Calculated properties

Calculations on Ca2W2N5 (C2/m) (+3% shear strain between [010] and [001]) with r2SCAN meta-GGA yield a density of states within about 0.2 eV of the Fermi level of 0.177 states/eV per atom, an energy relative to the unstrained cell of 2.528 meV/atom and a shear stress of 1.839 GPa.

With DFT-LDA, we obtain for AlCa2Pt2 (Immm) (+1.5% uniaxial strain along [001], other dimensions held) a density of states within about 0.2 eV of the Fermi level of 0.424 states/eV per atom.

Calculations on AuCl3 (gold trichloride) (P21/c) (-1% uniaxial strain along [100]) with GW (G0W0 from r²SCAN) yield a calculated band gap of 3.6 eV.

Calculations on LaPt4Ag (F-43m) with SCAN yield a density of states within about 0.2 eV of the Fermi level of 0.688 states/eV per atom.

Calculations on orthorhombic BeSiN2 (Pna21) (-0.75% biaxial strain in the (001) plane) with HSE06 hybrid DFT yield a calculated smallest direct gap of 6.666 eV, a hole mass (harmonic mean over directions) of 0.781 m_e, an energy relative to the unstrained cell of 1.909 meV/atom and a mean in-plane stress, positive in tension of -4.769 GPa.

Calculations on Li2AgAsI6 (R-3) (at 4 GPa) with r2SCAN meta-GGA yield a hole mass (harmonic mean over directions) of 0.498 m_e.

Calculations on AuPd2Sn (P4/mmm) with r²SCAN+SOC yield a density of states within about 0.2 eV of the Fermi level of 0.624 states/eV per atom.

With GGA-PBEsol, we obtain for As2CaO4 (I4/mmm) a lowest optical phonon at the zone centre (negative if imaginary) of -330.2 cm⁻¹.

Calculations on Ba2O6SnTi (Fm-3m) with WC yield a volume of 13 Å³/atom.

Calculations on MnFe4Pt3 (Pm) (+1% biaxial strain in the (001) plane) with SevenNet-0 (machine-learned potential) yield a mean in-plane stress, positive in tension of 4.030 GPa.

With HSE06 hybrid DFT, we obtain for BaH4O2Br2 (C2/m) (on the lattice of SrH4O2Br2) a calculated smallest direct gap of 6.295 eV.

Calculations on F6HfMn (R-3) with PBEsol+DMFT yield a largest lasting moment of a d shell in the paramagnet of 4.913 μB and a largest instantaneous moment of a d shell of 4.921 μB.

With GGA-PBEsol, we obtain for AuZn2Pb (P4/mmm) an elastic constant C44 of -1.08 GPa.

Calculations on TaNb (Pmm2) with PET-OMat-S (machine-learned potential) yield a volume of 18 Å³/atom.

With PET-OMat-S (machine-learned potential), we obtain for FeZn12 (Im-3) a formation energy of 0.0 eV/atom.

With MACE-MPA-0 (machine-learned potential), we obtain for AsIn6N2P3 (P3m1) a lowest optical phonon at the zone centre (negative if imaginary) of 27.60 cm⁻¹.

Calculations on AgIn2MnTe4 (I-42m) (-3% biaxial strain in the (001) plane) with HSE06 hybrid DFT yield a density of states within about 0.2 eV of the Fermi level of 0.300 states/eV per atom, a spin polarisation near the Fermi level of -68.73 % and a largest spin moment on one atom of 4.359 μB.

Calculations on orthorhombic zinc tin nitride (Pna21) with CHGNet 0.3.0 (machine-learned potential) yield a volume of 14 Å³/atom.

Calculations on α-O4Sr2V with SevenNet-0 (machine-learned potential) yield a volume of 14 Å³/atom. As measured, O4Sr2V (I4/mmm) has a volume of 13.22 Å³/atom (diffraction).

With WC, we obtain for chalcopyrite AgGaS2 (I-42d) a volume of 21 Å³/atom. Experimentally, it has a volume of 21.15 Å³/atom (diffraction).

Calculations on ordered Al0.4Ga0.6As (Imm2) with SG4 yield a formation energy of -0.3 eV/atom.

With HSE06 hybrid DFT, we obtain for PbSiY2 (Amm2) (on the lattice of Y2SiGe) a density of states within about 0.2 eV of the Fermi level of 0.339 states/eV per atom and a mean Fermi velocity of 6.599 10⁵ m/s.

With PET-OMat-S+D3(BJ) (machine-learned potential), we obtain for Ga5In2P7 (R3m) (remark: without LO-TO splitting) a highest zone-center phonon frequency of 380 cm-1.

With GGA-PBEsol, we obtain for Ba2AlTaO6 (barium aluminum tantalate) (Fm-3m) a volume of 13 Å³/atom.